SiO2 (C2/m): calculated and measured properties

Volume
- calculated, rigid-ion Morse (force field): 19.46 Å³/atom
- calculated, HSE06: 18.88 Å³/atom
- calculated, SevenNet-0 (machine-learned potential): 19.29 Å³/atom
- calculated, r2SCAN: 18.87 Å³/atom
- calculated, PBEsol: 19.05 Å³/atom
- calculated, r²SCAN+rVV10: 18.68 Å³/atom
- experiment: 19.57 Å³/atom (30 K, diffraction)
- experiment: 20.74 Å³/atom (diffraction)